First-principles data

With GGA-PBEsol, we obtain for La2FeAlO6 in R-3 (-3% biaxial strain in the (0001) plane) a calculated band gap of 0.00 eV.
Calculations on ordered W0.25Mo0.75S2 in Cm (+1.5% uniaxial strain along [001]) with HSE03 yield a calculated band gap of 1.15 eV.
Calculations on MgCdS2 in P3m1 (-1% uniaxial strain along [11-20]) with PBE0@PBE yield a calculated band gap of 3.66 eV.
With LDA, we obtain for Nb2VN3 in P-6m2 (+1.2% biaxial strain in the (0001) plane) a calculated band gap of 0.00 eV.
Calculations on Zn6GaAl3O12 in Cm (-1% biaxial strain in the (001) plane) with mBJ yield a calculated band gap of 3.17 eV.
With LDA, we obtain for ordered Ga0.75Al0.25As in Cm a calculated band gap of 0.65 eV. In the lab, Ga0.75Al0.25As (alloy, F-43m) shows a band gap of 1.81 eV (film, 300 K, direct, reflectivity).
With GGA-PBE, we obtain for CdAuAlO4 in R3m a calculated band gap of 0.00 eV.
Calculations on Na2GeO3 in Cmc21 with GGA-PBE yield a calculated band gap of 2.80 eV.
With LDA, we obtain for Pt2Cu3Al5 in P4/mmm (+1.5% biaxial strain in the (001) plane, other dimensions held) a calculated band gap of 0.00 eV.
Calculations on BaPbTiSnO6 in F-43m with GW (G0W0@PBE) yield a calculated band gap of 3.84 eV.
With PBE0@PBE, we obtain for Hg2ZnTe3 in C2 (+1% uniaxial strain along [001], other dimensions held) a calculated band gap of 1.43 eV.
With HSE, we obtain for ScGaO3 in R3c a calculated band gap of 5.68 eV.
Calculations on CuBePI in Pmm2 (at 1 GPa) with GGA-PBEsol yield a calculated band gap of 0.00 eV.
Calculations on ordered Sn0.75Ge0.25O2 in P2 (+2% uniaxial strain along [010]) with GGA-PBEsol yield a calculated band gap of 1.17 eV.
With GGA-PBE, we obtain for ordered Ge0.5Si3Sn0.5C3 in R3m a calculated band gap of 0.00 eV.
With RPBE, we obtain for Cs2TlNiF6 in Fm-3m a calculated band gap of 0.00 eV.
With LDA, we obtain for ordered Mg0.5Zn0.5O in R-3m a calculated band gap of 2.60 eV. Experimentally, Mg0.5Zn0.5O (alloy, P63mc) has a band gap of 4.5 eV (film).
Calculations on SrMgS2 in P4/mmm with PBE0@PBE yield a calculated band gap of 3.22 eV.
With r²SCAN, we obtain for W3Ag in P2/m (+1% biaxial strain in the (001) plane) a calculated band gap of 0.00 eV.
Calculations on MgGeTi2O6 in R3 with PBEsol+U yield a calculated band gap of 1.92 eV.
Calculations on 21R-ZnS in R3m (started as R3m (form 1)) with GGA-PBEsol yield a calculated band gap of 2.12 eV. Measurements on ZnS (phase not stated) find a band gap of 3.6 eV (bulk).
Calculations on ordered Mg0.75Zn0.25O in R3m (-1% biaxial strain in the (0001) plane) with AM05 yield a calculated band gap of 2.46 eV.
Calculations on Hf4CN2 in I4/mmm with vdW-DF-cx yield a calculated band gap of 0.00 eV.
Calculations on wurtzite AlP in P63mc with GW (G0W0@PBEsol) yield a calculated band gap of 2.77 eV. Experimentally, AlP (F-43m) has a band gap of 2.45 eV (300 K, indirect absorption edge).
Calculations on LaAlSi2O7 in C2 with vdW-DF-cx yield a calculated band gap of 4.66 eV.
With LDA, we obtain for PbZnSSe in P3m1 a calculated band gap of 0.61 eV.
Calculations on LaIr3 in R-3m (at 12 GPa) with LDA yield a calculated band gap of 0.00 eV. In experiments on LaIr3 (R-3m) at ambient pressure, the band gap is 0 eV (a metal, no gap).
Calculations on Na4TiP2O9 in Cmme (+2% uniaxial strain along [001]) with GGA-PBEsol yield a calculated band gap of 2.90 eV.
With GGA-PBEsol, we obtain for ordered NaAgSe0.5Te0.5 in P4mm a calculated band gap of 0.19 eV.
With HSE06@PBE, we obtain for AlB3N2P2 in Pmm2 a calculated band gap of 1.12 eV.
With GFN1-xTB (tight binding), we obtain for NbSSe in P-3m1 a calculated band gap of 0.00 eV.
Calculations on CrVSe4 in Imma (at 1 GPa) with HSE yield a calculated band gap of 0.00 eV.